{"compound": "HfTiO4", "space_group": "P-4m2", "system": "on the lattice of HfZrO4", "method": "GW (G0W0 from LDA)", "calculated VBM–CBM gap [eV]": 3.54, "experiment": "HfTiO4 (orthorhombic, Pbcn): optical gap 3.42 eV (film, annealed, indirect allowed transition, XPS Hf:Ti 0.38:0.62, optical absorption)"}
{"compound": "K2TaNbO6", "space_group": "Fm-3m", "method": "HSE06@PBE", "calculated VBM–CBM gap [eV]": 3.60, "experiment": "KTa0.5Nb0.5O3 (alloy): band gap 3.6 eV"}
{"compound": "IrAg", "space_group": "P-6m2", "method": "SCAN", "calculated VBM–CBM gap [eV]": 0.00}
{"compound": "CdHgSeTe", "space_group": "P3m1", "system": "+6.75% shear strain between [0001] and [11-20]", "method": "r2SCAN", "calculated VBM–CBM gap [eV]": 0.00}
{"compound": "β-quartz SiO2", "system": "-3% biaxial strain in the (10-10) plane", "method": "HSE06@PBE", "calculated VBM–CBM gap [eV]": 7.47, "experiment": "unstrained SiO2 (amorphous): band gap 8.9 eV (approximate)"}
{"compound": "Ti3SiO8", "space_group": "C2/m", "method": "GLLB-SC", "calculated VBM–CBM gap [eV]": 3.35}
{"compound": "La2TeI2", "system": "2D sheet", "method": "PBE+D3", "calculated VBM–CBM gap [eV]": 0.00}
{"compound": "zinc-blende BP", "method": "HSEsol", "calculated VBM–CBM gap [eV]": 1.90, "experiment": "band gap 2.0 eV (300 K)"}
{"compound": "zinc-blende ZnS", "space_group": "F-43m", "method": "GW (G0W0 from PBE)", "calculated VBM–CBM gap [eV]": 3.16, "experiment": "band gap 3.6 eV (β, 0 K)"}
{"compound": "Ni4GeSi3", "space_group": "R3", "system": "-2.4% biaxial strain in the (0001) plane", "method": "rVV10", "calculated VBM–CBM gap [eV]": 0.00}
{"compound": "Na2MoO3", "space_group": "C2/m", "method": "r2SCAN", "calculated VBM–CBM gap [eV]": 0.00}
{"compound": "In4P2AsBi", "space_group": "R3m", "method": "PBE", "calculated VBM–CBM gap [eV]": 0.00}
{"compound": "FeS", "system": "2D sheet, -0.75% uniaxial strain in its plane, at right angles to a shortest lattice vector", "method": "r2SCAN", "calculated VBM–CBM gap [eV]": 0.00}
{"compound": "Sn3SiGe4", "space_group": "Cm", "system": "-1% biaxial strain in the (001) plane", "method": "PBE", "calculated VBM–CBM gap [eV]": 0.00}
{"compound": "MoCSi", "space_group": "I4mm", "system": "+3% biaxial strain in the (001) plane", "method": "rSCAN", "calculated VBM–CBM gap [eV]": 0.00}
{"compound": "Al2AsSb", "space_group": "R3m", "method": "PBE+D2", "calculated VBM–CBM gap [eV]": 0.53}
{"compound": "InGaBSb3", "space_group": "P3m1", "method": "LDA", "calculated VBM–CBM gap [eV]": 0.00}
{"compound": "Ti2IrPtSi4", "space_group": "Pm", "system": "+1% uniaxial strain along [010], other dimensions held", "method": "PBE", "calculated VBM–CBM gap [eV]": 0.00}
{"compound": "W4Se7Te", "space_group": "P3m1", "system": "+2% biaxial strain in the (0001) plane", "method": "PBE0@PBE", "calculated VBM–CBM gap [eV]": 1.70}
{"compound": "Cd2MgS3", "space_group": "P3m1", "method": "HSE06@PBE", "calculated VBM–CBM gap [eV]": 2.54}
{"compound": "KAgO", "space_group": "F-43m", "method": "HSE06", "calculated VBM–CBM gap [eV]": 0.90}
{"compound": "CSiO4", "space_group": "I41md", "system": "-2.4% uniaxial strain along [110]", "method": "HSE06@PBE", "calculated VBM–CBM gap [eV]": 7.15}
{"compound": "Ga2AlSbAs2", "space_group": "Imm2", "method": "r2SCANh", "calculated VBM–CBM gap [eV]": 1.34}
{"compound": "WMoTe4", "system": "sheet, +2% biaxial strain in its plane", "method": "r2SCAN", "calculated VBM–CBM gap [eV]": 1.08}